monoclinic Mg5 O6 Zn1 (C2/m, No. 12) by PBE → calculated Eg^dir 3.897 eV
trigonal Al2 As2 Ga1 P1 (P3m1, No. 156), (11-20) slab, 4.0 Å thick film by SCAN → calculated Eg^dir 2.355 eV
CdI2-type HfSe2 by PBE → calculated Eg^dir 1.379 eV; vs experimental value: smallest direct gap 2.02 eV (1T, reflectivity)
rhombohedral Bi1 Sb1 Se3 (R3m, No. 160), free-standing 2D crystal, 1 monolayer by HSE06 → calculated Eg^dir 1.492 eV